Calculated properties

| Compound | Symmetry | System | Functional | Remark | top zone-centre optical mode [cm-1] | measured |
|---|---|---|---|---|---|---|
| Al₂In₃SbTe₆ | C2/m | - | DFT (r2SCAN) | without LO-TO splitting | 226 | - |
| InNa₂I₃ | Immm | - | PET-MAD-S 1.6 (machine-learned potential) | without LO-TO splitting | 140 | - |
| ScRh2PtB | P4/mmm | - | PET-OMat-S (machine-learned potential) | without LO-TO splitting | 610 | - |
| GeAs₄STe₆ | P3̄m1 | - | rVV10 | without LO-TO splitting | 211 | - |
| RhLaAs | I4₁md | - | SevenNet-l3i5 (machine-learned potential) | without LO-TO splitting | 206 | - |
| InCd₂KSe₄ | I4̄2m | +3% biaxial strain in the (001) plane | DFT (PBEsol) | doubtful: it relaxed to a cell whose proportions differ from the given one's by over 8%; without LO-TO splitting | 216 | - |
| CdCa₂NSb | P4/mmm | - | PET-MAD-S 1.6 (machine-learned potential) | without LO-TO splitting | 462 | - |
| CrTa₅ | C2/m | +1% uniaxial strain along [001] | PET-OMat-S (machine-learned potential) | without LO-TO splitting | 214 | - |
| Pb₂Cd₂P₃Sb | C2 | - | DFT (PBEsol) | without LO-TO splitting | 292 | - |
| MoLaN₃ | Cmcm | - | SevenNet-l3i5 (machine-learned potential) | without LO-TO splitting | 843 | - |
| O3-NaCoO2 | R-3m | - | DFT (PBEsol) | without LO-TO splitting | 578 | highest zone-centre phonon 586.4 cm⁻¹ (alpha, three-layer hexagonal cell, powder, 300 K, Raman) |
| Sc₂Mg₃O₆ | R3m | - | DFT (r2SCAN) | without LO-TO splitting | 702 | - |